Simulation summary

With DFT (LDA), we obtain for ScCu (Pm3̄m, No. 221) (constrained to the YCu lattice) an electronic DOS in a window of about ±0.2 eV centered on the Fermi energy of 0.798 states/eV per atom, a mean carrier speed at the Fermi energy of 4.263 10⁵ m/s, a direction-averaged Drude plasma frequency of 4.659 eV and a direction-averaged resistivity scaling figure of merit (ρ0λ) of 10.79 10⁻¹⁶ Ω m².
Calculations on Hf₂Pd (I4/mmm, No. 139) with RPBE yield an electronic DOS in a window of about ±0.2 eV centered on the Fermi energy of 0.724 states/eV per atom and a mean carrier speed at the Fermi energy of 4.095 10⁵ m/s.
Calculations on TaMo2CN2 (P3m1) with DFT (r2SCAN) yield an electronic DOS in a window of about ±0.2 eV centered on the Fermi energy of 0.320 states/eV per atom, a direction-averaged Drude plasma frequency of 3.982 eV, an in-plane Drude plasma frequency of 4.364 eV, a c-axis Drude plasma frequency of 3.080 eV, a direction-averaged resistivity scaling figure of merit (ρ0λ) of 13.86 10⁻¹⁶ Ω m² and a (ρλ)_ab of 11.91 10⁻¹⁶ Ω m².
Calculations on AgAl₃ (R3̄m, No. 166) with DFT (PBEsol) yield an electronic DOS in a window of about ±0.2 eV centered on the Fermi energy of 0.336 states/eV per atom, a mean carrier speed at the Fermi energy of 10.98 10⁵ m/s, a polycrystalline shear modulus in the Voigt-Reuss-Hill approximation of 34.23 GPa, a VRH-averaged elastic modulus E of 91.50 GPa, an elastic stiffness constant C11 of 132.7 GPa and an elastic stiffness constant C12 of 63.57 GPa.
With DFT (PBEsol), we obtain for sederholmite (nickel(II) selenide) an electronic DOS in a window of about ±0.2 eV centered on the Fermi energy of 0.619 states/eV per atom, a mean carrier speed at the Fermi energy of 4.407 10⁵ m/s, a direction-averaged Drude plasma frequency of 5.338 eV, an in-plane Drude plasma frequency of 4.780 eV, a c-axis Drude plasma frequency of 6.309 eV and a direction-averaged resistivity scaling figure of merit (ρ0λ) of 8.415 10⁻¹⁶ Ω m².
Calculations on Ti₂CSn MAX phase with DFT (PBE) yield an electronic DOS in a window of about ±0.2 eV centered on the Fermi energy of 0.473 states/eV per atom.
Calculations on diamond-cubic germanium (Fd3̄m, No. 227) ((001) in-plane biaxial strain of -1.5%) with DFT (PBEsol) yield an electronic DOS in a window of about ±0.2 eV centered on the Fermi energy of 0.017 states/eV per atom, a polycrystalline shear modulus in the Voigt-Reuss-Hill approximation of 49.21 GPa, a VRH-averaged elastic modulus E of 120.9 GPa, an energy difference ΔE with respect to the unstrained lattice of 4.406 meV/atom, an average in-plane normal stress (+ tensile, − compressive) of -2.009 GPa and a Voigt-Reuss-Hill Poisson ratio ν_VRH of 0.229. Measurements on unstrained Ge (Fd-3m) find a Young's modulus of 132 GPa and a Poisson's ratio of 0.28. Measurements on unstrained Ge (diamond cubic, Fd-3m) find a shear modulus of 52 GPa (300 K, square root of c44(c11-c12)/2 from single-crystal constants).
Calculations on rhombohedral antimony (at p = 1 GPa) with DFT (LDA) (remark: doubtful) yield an electronic DOS in a window of about ±0.2 eV centered on the Fermi energy of 0.074 states/eV per atom.
With PW91, we obtain for Mo₂AlN (P6₃/mmc, No. 194) an electronic DOS in a window of about ±0.2 eV centered on the Fermi energy of 0.791 states/eV per atom.
Calculations on AlNbCN (P3m1, No. 156) with DFT (PBE) yield an electronic DOS in a window of about ±0.2 eV centered on the Fermi energy of 0.637 states/eV per atom and a mean carrier speed at the Fermi energy of 2.276 10⁵ m/s.
Calculations on niccolite (nickel arsenide) ((0001) in-plane biaxial strain of -1%) with DFT (LDA) yield an electronic DOS in a window of about ±0.2 eV centered on the Fermi energy of 0.516 states/eV per atom, an energy difference ΔE with respect to the unstrained lattice of 2.195 meV/atom and an average in-plane normal stress (+ tensile, − compressive) of -2.636 GPa.
With DFT (PBEsol), we obtain for L12 Pt₃In ((001) in-plane biaxial strain of -0.5%) an electronic DOS in a window of about ±0.2 eV centered on the Fermi energy of 0.736 states/eV per atom, a mean carrier speed at the Fermi energy of 3.980 10⁵ m/s, a direction-averaged Drude plasma frequency of 4.967 eV, an in-plane Drude plasma frequency of 5.025 eV, a c-axis Drude plasma frequency of 4.849 eV and a direction-averaged resistivity scaling figure of merit (ρ0λ) of 9.437 10⁻¹⁶ Ω m².
Calculations on hcp cadmium metal (P6₃/mmc, No. 194) ((101̄0) in-plane biaxial strain of -0.75%) with DFT (PBEsol) (remark: doubtful) yield an electronic DOS in a window of about ±0.2 eV centered on the Fermi energy of 0.220 states/eV per atom and an energy difference ΔE with respect to the unstrained lattice of 0.927 meV/atom.
Calculations on Nb2Mo (P-3m1) with DFT (r2SCAN) yield an electronic DOS in a window of about ±0.2 eV centered on the Fermi energy of 0.872 states/eV per atom, a mean carrier speed at the Fermi energy of 5.602 10⁵ m/s, a polycrystalline shear modulus in the Voigt-Reuss-Hill approximation of 54.61 GPa, a VRH-averaged elastic modulus E of 150.2 GPa, an elastic stiffness constant C11 of 282.4 GPa and an elastic stiffness constant C12 of 161.2 GPa.
With DFT (PBEsol), we obtain for cubic lanthanum dihydride (at p = 5 GPa) an electronic DOS in a window of about ±0.2 eV centered on the Fermi energy of 0.301 states/eV per atom, a mean carrier speed at the Fermi energy of 5.301 10⁵ m/s, a direction-averaged Drude plasma frequency of 4.134 eV and a direction-averaged resistivity scaling figure of merit (ρ0λ) of 15.96 10⁻¹⁶ Ω m². In experiments on LaH2 (Fm-3m), the plasma energy is 3.88 eV (film, ellipsometry).
Calculations on WNb (Pm3̄m, No. 221) (constrained to the WMo lattice) with DFT (PBE) yield an electronic DOS in a window of about ±0.2 eV centered on the Fermi energy of 0.527 states/eV per atom and a mean carrier speed at the Fermi energy of 9.048 10⁵ m/s.
With AM05, we obtain for NbWCN (P3m1) an electronic DOS in a window of about ±0.2 eV centered on the Fermi energy of 0.247 states/eV per atom and a mean carrier speed at the Fermi energy of 3.934 10⁵ m/s.
With DFT (PBEsol), we obtain for Ag (Fm-3m) an electronic DOS in a window of about ±0.2 eV centered on the Fermi energy of 0.263 states/eV per atom, a mean carrier speed at the Fermi energy of 14.16 10⁵ m/s, a direction-averaged Drude plasma frequency of 9.197 eV and a direction-averaged resistivity scaling figure of merit (ρ0λ) of 8.365 10⁻¹⁶ Ω m². In experiments on it, the plasma energy is 9.1 eV (300 K, infrared Drude fit).
With DFT (r2SCAN), we obtain for Sc₃YN (Pm3̄m, No. 221) an electronic DOS in a window of about ±0.2 eV centered on the Fermi energy of 1.745 states/eV per atom, an elastic stiffness constant C11 of 71.13 GPa, an elastic stiffness constant C12 of 79.94 GPa, an elastic stiffness constant C44 of 32.20 GPa, a direction-averaged Drude plasma frequency of 4.202 eV and a direction-averaged resistivity scaling figure of merit (ρ0λ) of 7.635 10⁻¹⁶ Ω m².
With DFT (LDA), we obtain for LuAuGe (P6₃mc, No. 186) ((0001) in-plane biaxial strain of +4.5%) an electronic DOS in a window of about ±0.2 eV centered on the Fermi energy of 0.189 states/eV per atom, an energy difference ΔE with respect to the unstrained lattice of 57.24 meV/atom and an average in-plane normal stress (+ tensile, − compressive) of 10.06 GPa.
With PW91, we obtain for PdAgSnSb (P3m1, No. 156) an electronic DOS in a window of about ±0.2 eV centered on the Fermi energy of 0.417 states/eV per atom and a mean carrier speed at the Fermi energy of 8.148 10⁵ m/s.
Calculations on Ta₂CuAl₅ (P4/mmm, No. 123) with DFT (PBEsol) yield an electronic DOS in a window of about ±0.2 eV centered on the Fermi energy of 0.517 states/eV per atom, a polycrystalline shear modulus in the Voigt-Reuss-Hill approximation of 84.96 GPa, a VRH-averaged elastic modulus E of 212.3 GPa, an elastic stiffness constant C11 of 210.4 GPa, an elastic stiffness constant C12 of 140.3 GPa and an elastic stiffness constant C13 of 78.33 GPa.
Calculations on rock-salt hafnium mononitride ((001) in-plane biaxial strain of +1%) with DFT (PBEsol) yield an electronic DOS in a window of about ±0.2 eV centered on the Fermi energy of 0.305 states/eV per atom, a mean carrier speed at the Fermi energy of 10.82 10⁵ m/s, a direction-averaged Drude plasma frequency of 9.185 eV, an in-plane Drude plasma frequency of 9.147 eV, a c-axis Drude plasma frequency of 9.260 eV and a direction-averaged resistivity scaling figure of merit (ρ0λ) of 6.592 10⁻¹⁶ Ω m². Measurements on HfN (Fm-3m) find a plasma energy of 8.01 eV (film, 295 K, Drude-Lorentz fit to published optical spectra) and a plasma energy of 7.3 eV (film, 295 K, Drude-Lorentz fit to published optical spectra).
With DFT (r2SCAN), we obtain for hcp Y (P63/mmc) (-1.5% biaxial strain in the (11-20) plane) an electronic DOS in a window of about ±0.2 eV centered on the Fermi energy of 1.802 states/eV per atom, a mean carrier speed at the Fermi energy of 2.908 10⁵ m/s, an energy difference ΔE with respect to the unstrained lattice of 3.949 meV/atom and an average in-plane normal stress (+ tensile, − compressive) of -1.265 GPa.
With DFT (PBEsol), we obtain for beta-tin (I4₁/amd, No. 141) (at p = 8 GPa) an electronic DOS in a window of about ±0.2 eV centered on the Fermi energy of 0.410 states/eV per atom, a mean carrier speed at the Fermi energy of 13.80 10⁵ m/s, a direction-averaged Drude plasma frequency of 9.717 eV, an in-plane Drude plasma frequency of 9.915 eV, a c-axis Drude plasma frequency of 9.307 eV and a direction-averaged resistivity scaling figure of merit (ρ0λ) of 7.782 10⁻¹⁶ Ω m².
Calculations on CrB-type calcium monosilicide with DFT (r2SCAN) yield an electronic DOS in a window of about ±0.2 eV centered on the Fermi energy of 0.369 states/eV per atom, a mean carrier speed at the Fermi energy of 3.572 10⁵ m/s, a direction-averaged Drude plasma frequency of 2.709 eV and a direction-averaged resistivity scaling figure of merit (ρ0λ) of 31.34 10⁻¹⁶ Ω m².
With DFT (PBE), we obtain for Hf2CSn MAX phase (P63/mmc) an electronic DOS in a window of about ±0.2 eV centered on the Fermi energy of 0.371 states/eV per atom.
Calculations on MoRu₃ (P6̄m2, No. 187) with DFT (LDA) yield an electronic DOS in a window of about ±0.2 eV centered on the Fermi energy of 0.918 states/eV per atom and a mean carrier speed at the Fermi energy of 4.928 10⁵ m/s.
With PW91, we obtain for CaPd5 (P6/mmm) an electronic DOS in a window of about ±0.2 eV centered on the Fermi energy of 0.933 states/eV per atom.
With LDA+SOC, we obtain for Ni2Ga3 (P-3m1) (+1% biaxial strain in the (0001) plane) an electronic DOS in a window of about ±0.2 eV centered on the Fermi energy of 0.285 states/eV per atom.
With DFT (PBEsol), we obtain for AgTiS2 (P-3m1) an electronic DOS in a window of about ±0.2 eV centered on the Fermi energy of 0.621 states/eV per atom, a mean carrier speed at the Fermi energy of 3.363 10⁵ m/s, a direction-averaged Drude plasma frequency of 3.676 eV, an in-plane Drude plasma frequency of 4.229 eV, a c-axis Drude plasma frequency of 2.184 eV and a direction-averaged resistivity scaling figure of merit (ρ0λ) of 14.14 10⁻¹⁶ Ω m².
With DFT (PBEsol), we obtain for LaRu₂Si₂ (I4/mmm, No. 139) an electronic DOS in a window of about ±0.2 eV centered on the Fermi energy of 0.440 states/eV per atom.